Simulation summary

[r2SCAN+rVV10] MoReS4 (Cm): DOS within ~0.2 eV of EF = 0.441 states/eV per atom
[GGA-PBEsol] SnSi3O8 (C2) (remark: doubtful): hole effective mass mh* harmonically averaged over directions = 4.211 mₑ
[r2SCAN meta-GGA] Na2PtO2 (Immm), +1% uniaxial strain along [001] (remark: without LO-TO splitting): highest Γ-point phonon frequency = 554 cm⁻¹
[MACE-MPA-0+D3(BJ) (machine-learned potential)] InGa3Se2S2 (P3m1), +3% uniaxial strain along [1-100] (remark: without LO-TO splitting): highest Γ-point phonon frequency = 304 cm⁻¹
[SCAN] CoNiCu2 (P4mm) (remark: doubtful: it includes the strain energy of another functional's geometry): heat of formation = 0.05 eV/atom
[HSE06 hybrid DFT] InS (P63/mmc): calculated Eg (direct) = 1.667 eV [expt.: InS (orthorhombic, Pnnm): smallest direct gap 2.58 eV (single crystal, 10 K, optical absorption)]
[PBE+SOC] TaNi3Cu3Ga (Pmmm): DOS within ~0.2 eV of EF = 0.964 states/eV per atom
[PET-MAD-S 1.6 (machine-learned potential)] Cd2HgS3 (P3m1): Voigt–Reuss–Hill shear modulus = 13.40 GPa, Hill-averaged Young's modulus = 37.35 GPa, C11 = 82.55 GPa, C12 = 49.97 GPa, C13 = 43.84 GPa, C33 = 85.91 GPa
[GGA-PBE] MoPt (Pm-3m): calculated energy gap = 0.00 eV
[GGA-PBEsol] GaSbAs2 (P-4m2): calculated energy gap = 0.00 eV
[GGA-PBE] ordered PbTe0.75Se0.25 (R3m) (remark: doubtful: it includes the strain energy of another functional's geometry): heat of formation = -0.42 eV/atom
[GGA-PBEsol] Fe2PtNi (P4mm), +2% uniaxial strain along [001]: strain averaged over the two transverse directions = -0.638 %